## Ba2PbCeO6 (space group R-3, #148)
hybrid DFT (HSE06) results
static ε$_r$: 33

## CdAlSbTe (space group R3m)
HSEsol results
static ε$_r$: 11

## NaBC$_4$N$_4$ (sodium tetracyanidoborate) (space group No. 227)
DFT (r2SCAN) results
static ε$_r$: 3

## CdNi$_2$TeO$_6$ (space group No. 146)
r²SCAN+U, with HSE06's ε∞ results
static ε$_r$: 10

## Li2HgGeO4 (space group I-42m, #121)
DFT (r2SCAN) results
static ε$_r$: 12

## SrLu$_2$O$_4$ (strontium lutetium oxide) (space group No. 63)
PBE0 results
static ε$_r$: 17

## AlAsO$_3$ (aluminium arsenite) (space group No. 148)
PBE0 results
static ε$_r$: 6

## RaCaDy4O8 (space group Pmc21)
PBE0 results
static ε$_r$: 22

## Mg$_3$ZnTe$_4$ (space group No. 215)
r²SCAN+rVV10 results
static ε$_r$: 8

## MnFe$_3$Nb$_8$O$_{24}$ (space group No. 3)
r²SCAN+U, with HSE06's ε∞ results
static ε$_r$: 23

## Ni$_3$Mo$_2$O$_8$(TeO$_3$) (space group No. 12)
r²SCAN+U, with HSE06's ε∞ results
static ε$_r$: 9

## Mg$_3$FeSi$_2$O$_8$ (space group No. 26)
r²SCAN+U, with HSE06's ε∞ results
static ε$_r$: 7

## BaGa$_2$O$_4$ (barium gallate) (space group No. 173)
hybrid DFT (HSE06) results
static ε$_r$: 11

## KNa$_2$ErI$_6$ (space group No. 5)
r²SCAN+rVV10 results
static ε$_r$: 6

## Sr2Ti6O11N2 (space group Cm)
r²SCANh results
static ε$_r$: 41

## MgFeVMo$_3$O$_{14}$ (space group No. 4)
r²SCAN+U, with HSE06's ε∞ results
static ε$_r$: 9

## InAl$_2$P$_3$ (space group No. 44)
r²SCANh results
static ε$_r$: 10

## rhombohedral lanthanum aluminium oxide
r²SCANh results
static ε$_r$: 26
experiment: static permittivity 24 (perovskite, 300 K, length-dependent impedance measurement)

## In$_2$AsP (space group No. 115)
hybrid DFT (HSE06) results
static ε$_r$: 13

## BaZnO2 (space group P3121)
DFT (r2SCAN) results
static ε$_r$: 14

## Li$_7$TaO$_6$ (space group No. 146)
r²SCANh results
static ε$_r$: 12

## SrCu$_2$O$_2$ (space group No. 141)
DFT (r2SCAN) results
static ε$_r$: 14

## cubic spinel zinc indate
r²SCANh results
static ε$_r$: 10

## tetragonal TlInTe2 (space group I4/mcm)
r²SCAN+rVV10 results
static ε$_r$: 30